## BaPAs (P21/m)
PET-MAD-S 1.6 (machine-learned potential) results
isotropic shear modulus μ (Hill approximation): 20.69 GPa
VRH Young's modulus: 53.29 GPa
Poisson's ratio from the Hill-averaged bulk and shear moduli: 0.288
isotropic aggregate VP: 3.782 km/s
isotropic aggregate VS: 2.065 km/s
ΘD (elastic): 226.5 K

## Hf4Zn2Ga5 (P2/m)
HISS results
theoretical bandgap: 0.0 eV

## Ga2Al4AsP5 (P3m1)
GAM results
formation enthalpy: -0.1 eV per atom

## ZnAl2Se4 (zinc aluminum selenide) (R-3m), ε_biax = +3% in the (0001) plane
r2SCAN-L results
theoretical bandgap: 1.1 eV
lab value: unstrained ZnAl2Se4 (I-4): band gap = 3.52 eV (13 K, optical energy gap)

## Zr3C2 (P4/mbm), on the lattice of Zr3B2
PBEsol results
DOS near EF (about ±0.2 eV): 0.687 states/eV per atom

## Pb4BeS4Te (I4/m)
r2SCAN results
effective mass of electrons: 0.26 m₀

## In9GaPb2 (P4/mmm)
PBEsol results
DOS near EF (about ±0.4 eV): 0.476 states/eV per atom

## Ti3Ni4Ge4 (Immm), ε_biax = +1% in the (001) plane
PBEsol results
DOS near EF (about ±0.4 eV): 0.607 states/eV per atom
total energy per atom referenced to zero strain: 2.220 meV atom⁻¹
direction-averaged in-plane stress σip (positive for tension): 3.220 GPa

## ordered RuNiGe1.5Si0.5 (Pm)
PET-OMat-S (machine-learned potential) results
bulk modulus B: 153 GPa

## GaAlSe3 (Cmc21), +2% uniaxial deformation along [001]
r2SCAN+D3(BJ) results
effective mass of electrons: 0.20 m₀

## C4H3Cl2NS (P21/c), under 6 GPa
PET-OMAD-S+D3(BJ) (machine-learned potential) results
average volume per atom: 11 A^3/atom
lab value: C4H3Cl2NS (P21/c) at ambient pressure: volume = 15.05 Å³/atom (293 K, diffraction)

## BiAsTe3 (C2/m)
LDA results
formation enthalpy: -0.1 eV per atom